First-principles data

According to Boltzmann equation in PET-MAD, on a structure that the potential relaxed and DFT didn't, AlBe2CuSe4 [I-42m, No. 121] (temperature: 300, grain: 20) has a direction-averaged κ_L for 20 nm grains at 300 K from the phonon BTE with an MLIP of 2.74 W/m-K.
According to rev-vdW-DF2, Ge5Te2 [P-4m2] has a calculated E_g of 0.00 eV.
According to PET-OMat, anharmonic (SCPH), static frequency at 300 K, on a structure that the potential relaxed and DFT didn't, Li3NO3U [Fmmm, No. 69] (temperature: 300) has a static SCPH frequency of the lowest zone-center optical mode at 300 K using an MLIP of 40 cm-1.
According to DD-RSH-CAM with spin-orbit coupling, Cs2Rb2Te3S3 [P1] has a calculated E_g of 2.18 eV.
In experiments on AgPS4Zn (Pna21), the optical gap is 2.76 eV (at an unstated temperature). At the r2SCAN+rVV10 level, AgPS4Zn [I-4, No. 82] shows a calculated E_g of 2.73 eV.
According to r2SCAN+rVV10, B18KN21 [Pm, No. 6] has a magnetic moment per atom of 0.00 Bohr magnetons per atom.
According to DFT-r2SCAN, Na7ScSe2 [R-3m, No. 166] has a magnetic moment per atom of 0.00 Bohr magnetons per atom.
According to DFT-r2SCAN, GeHf3O16Ti4 [P2/c, No. 13] has a crystallographic density D_x of 7.01 g cm⁻³, an energy relative to the most stable decomposition products of 22 meV per atom and an E_coh of 6.93 eV/atom.
According to DFT-HSE06, HfO6Pb2Ti [R3, No. 146] has a calculated direct band gap of 4.30 eV, a bandgap calculated with spin–orbit coupling (SOC) of 3.57 eV, a crystallographic density D_x of 6.41 g cm⁻³ and an energy relative to the most stable decomposition products of 22 meV per atom.
According to GW (G0W0@r2SCAN), Cl2Ti [P6_3/mmc, No. 194] has a calculated E_g of 1.33 eV.
As measured, Cl3OTa (phase not stated) has a formation enthalpy of -213.3 kcal/mol, or -1.85 eV/atom (298 K). According to r2SCAN+rVV10, Cl3OTa [P4_2/mnm, No. 136] has a formation energy per atom of -2.08 eV/atom.
At the derived from AMSET without the carriers' screening of phonons (r2SCAN's bands fitted to HSE06's, with spin-orbit coupling), and from the phonons' Boltzmann equation (r2SCAN) level, Ag2Ga2S3Te [C2, No. 5] shows a p-type zT_max at 600 K with κ_lat extrapolated from 300 K of 0.58.
According to strained cells' stresses (r2SCAN+rVV10), Mo3Se4Te2 [C2/c, No. 15] (temperature: 900, bands: hse06, carriers: electrons, doping: 19) has a longitudinal modulus used as AMSET input of 85 GPa.
At the DFT-r2SCAN level, HV [Cccm, No. 66] shows a largest local moment of 1.14 μB and a magnitude of the spin polarisation P at the Fermi energy of 0.00 %.
At the DFT-r2SCAN level, CdGeK2Te6Zn2 [C2/c, No. 15] shows a formation energy per atom of -0.66 eV/atom.
According to r2SCAN+U, CrGaMgO4 [P4_122, No. 91] has a formation energy per atom of -2.56 eV/atom.
According to Boltzmann equation in r2SCAN+rVV10, CdHg2Te4Zn [I-42m, No. 121] (temperature: 300) has an average κ_L at 300 K (BTE, r2SCAN) of 0.89 W/m-K, a r2SCAN BTE phonon thermal conductivity κ_ph in the direction of poorest heat conduction at 300 K of 0.72 W/m-K, a κ_L,max/κ_L,min at 300 K (r2SCAN, BTE) of 1.35, a r2SCAN BTE mode-averaged phonon linewidth normalized by frequency at 300 K of 5.29 % and a wave-like tunneling fraction of the lattice thermal conductivity at 300 K from the Boltzmann transport equation with r2SCAN of 11.00 %.
At the r2SCAN's bands fitted to HSE06's (with spin-orbit coupling) level, Sb2Se6Zn3 [I-43m, No. 217] (temperature: 900, bands: hse06, carriers: electrons, doping: 19) shows an E_CBM − E_VBM of the bands used (HSE06+SOC) of 2.70 eV.
According to r2SCAN+U, O7P2V2 [C2/m, No. 12] has a largest local moment of 2.27 μB, a saturation magnetisation μ_0M_s of 0.00 T and a min(E_non-FM) − E_FM of -25 meV per magnetic atom.
At the r2SCAN+U level, Ni9O10 [P-1] shows a cell volume per atom of 9.4 A^3/atom.
In experiments on Al2O3 (rhombohedral, R-3c), the formation enthalpy is -1675.7 kJ/mol (298 K). At the DFT-r2SCAN level, Al2O3 [C2/m, No. 12] shows a formation energy per atom of -3.25 eV/atom.
According to DFT-HSE06, O2Sc2Te [P2_1/m, No. 11] (temperature: 300) has a lattice contribution to the thermal conductivity at 300 K, maximum over all directions (Boltzmann transport, HSE06) of 8.54 W/m-K, a κ_L,avg (300 K, isotopically pure, BTE, HSE06) of 6.55 W/m-K, a Γ_4ph/Γ_total of heat-carrying modes (300 K, BTE, HSE06) of 5.8 %, a phonon mean free path at 50% cumulative lattice thermal conductivity at 300 K (BTE, HSE06) of 16.5 nm, an a-axis lattice thermal conductivity at 300 K (BTE, HSE06) of 4.46 W/m-K and a HSE06 phonon thermal conductivity in the b direction at 300 K from Boltzmann transport theory of 8.54 W/m-K.
At the DFT-r2SCAN level, Na5Li2Te2 [P4/nmm] shows a formation energy per atom of -0.76 eV/atom.
According to DFT-r2SCAN, Ge2Si [Cmcm, No. 63] has a magnetic moment per atom of 0.00 Bohr magnetons per atom.